Computed values

DFT-HSE06 predicts that orthorhombic Al₂NbTi in No. 31 has a longitudinal speed of sound in a polycrystal of 7.137 km/s, a transverse speed of sound in a polycrystal of 4.106 km/s and an elastic Debye temperature of 536.2 K.
MACE-MPA-0 (machine-learned potential) gives cubic SnTiBa₂Se₆ in No. 225 a longitudinal speed of sound in a polycrystal of 3.340 km/s, a transverse speed of sound in a polycrystal of 1.648 km/s and an elastic Debye temperature of 180.4 K.
DFT-PBEsol predicts that orthorhombic GaCo₅ in No. 65 has a longitudinal speed of sound in a polycrystal of 5.911 km/s, a transverse speed of sound in a polycrystal of 3.004 km/s and an elastic Debye temperature of 453.5 K.
DFT-PBEsol gives AlInNb2O8 in Cm a longitudinal speed of sound in a polycrystal of 7.103 km/s, a transverse speed of sound in a polycrystal of 3.355 km/s and an elastic Debye temperature of 477.9 K.
DFT-HSE06 gives orthorhombic Ag₂PtPdSr₂Ge₄ in No. 21 a longitudinal speed of sound in a polycrystal of 3.980 km/s, a transverse speed of sound in a polycrystal of 2.084 km/s and an elastic Debye temperature of 252.9 K.
DFT-PBEsol gives YScPt4Zn6 in Immm a longitudinal speed of sound in a polycrystal of 4.487 km/s, a transverse speed of sound in a polycrystal of 2.310 km/s and an elastic Debye temperature of 303.8 K.
DFT-PBEsol gives half-Heusler BiPdSc a longitudinal speed of sound in a polycrystal of 4.123 km/s, a transverse speed of sound in a polycrystal of 2.138 km/s and an elastic Debye temperature of 253.9 K.
HISS predicts that tetragonal Sn₂CdMgP₄ in No. 82 has a longitudinal speed of sound in a polycrystal of 5.263 km/s, a transverse speed of sound in a polycrystal of 2.865 km/s and an elastic Debye temperature of 326.3 K.
DFT-PBEsol gives BaCd2C3N6 in C2/m a longitudinal speed of sound in a polycrystal of 4.813 km/s, a transverse speed of sound in a polycrystal of 2.108 km/s and an elastic Debye temperature of 288.5 K.
PET-OMat-S (machine-learned potential) gives cubic HfMg₄SiO₈ in No. 216 a longitudinal speed of sound in a polycrystal of 7.062 km/s, a transverse speed of sound in a polycrystal of 3.723 km/s and an elastic Debye temperature of 561.0 K.
PET-MAD-S 1.6 (machine-learned potential) gives cubic GaPtSi in No. 216 a longitudinal speed of sound in a polycrystal of 4.023 km/s, a transverse speed of sound in a polycrystal of 1.497 km/s and an elastic Debye temperature of 198.3 K.
DFT-PBEsol predicts that tetragonal Al₂Rh₃PdTa₂ in No. 107 has a longitudinal speed of sound in a polycrystal of 5.686 km/s, a transverse speed of sound in a polycrystal of 3.154 km/s and an elastic Debye temperature of 430.3 K.
PET-OMAD-S (machine-learned potential) predicts that cubic CdCaNaSb in No. 216 has a longitudinal speed of sound in a polycrystal of 3.464 km/s, a transverse speed of sound in a polycrystal of 1.988 km/s and an elastic Debye temperature of 221.1 K.
PET-OMAD-S (machine-learned potential) predicts that antiperovskite Mg₃NBi has a longitudinal speed of sound in a polycrystal of 5.018 km/s, a transverse speed of sound in a polycrystal of 3.009 km/s and an elastic Debye temperature of 385.5 K.
DFT-PBEsol predicts that InGa2PAs2 in Cm has a longitudinal speed of sound in a polycrystal of 4.832 km/s, a transverse speed of sound in a polycrystal of 2.748 km/s and an elastic Debye temperature of 317.8 K.
MACE-MPA-0 (machine-learned potential) gives cubic WV₄Hf in No. 216 a longitudinal speed of sound in a polycrystal of 5.418 km/s, a transverse speed of sound in a polycrystal of 2.655 km/s and an elastic Debye temperature of 358.2 K.
DFT-PBEsol predicts that BeZnGe2As4 in I-4 has a longitudinal speed of sound in a polycrystal of 5.088 km/s, a transverse speed of sound in a polycrystal of 2.994 km/s and an elastic Debye temperature of 358.5 K.
DFT-r2SCAN gives A15 Nb₃Sb (at 8 GPa) a longitudinal speed of sound in a polycrystal of 6.093 km/s, a transverse speed of sound in a polycrystal of 3.274 km/s and an elastic Debye temperature of 418.0 K. In experiments on Nb3Sb (Pm-3n) at ambient pressure, the Debye temperature is 345 K (by calorimetry).
DFT-PBEsol gives RuCuAl in Fmmm a longitudinal speed of sound in a polycrystal of 5.631 km/s, a transverse speed of sound in a polycrystal of 2.462 km/s and an elastic Debye temperature of 350.0 K.
PET-OMAD-S (machine-learned potential) predicts that cubic Y₃MgN in No. 221 has a longitudinal speed of sound in a polycrystal of 5.600 km/s, a transverse speed of sound in a polycrystal of 3.333 km/s and an elastic Debye temperature of 390.9 K.
DFT (LDA) gives orthorhombic MoNb in No. 74 a longitudinal speed of sound in a polycrystal of 6.045 km/s, a transverse speed of sound in a polycrystal of 3.013 km/s and an elastic Debye temperature of 400.1 K. As measured, Nb0.5Mo0.5 (alloy, bcc, Im-3m) has a Debye temperature of 380 K (calorimetric).
DFT-PBEsol predicts that orthorhombic AlGaIn₃P₅ in No. 44 has a longitudinal speed of sound in a polycrystal of 5.387 km/s, a transverse speed of sound in a polycrystal of 2.966 km/s and an elastic Debye temperature of 344.9 K.
DFT-PBEsol gives orthorhombic Ag₂Sr₂AsPO₈ in No. 38 a longitudinal speed of sound in a polycrystal of 4.844 km/s, a transverse speed of sound in a polycrystal of 2.152 km/s and an elastic Debye temperature of 297.1 K.
SevenNet-0 (machine-learned potential) gives cubic PtBa₄ in No. 221 a longitudinal speed of sound in a polycrystal of 2.272 km/s, a transverse speed of sound in a polycrystal of 0.959 km/s and an elastic Debye temperature of 86.13 K.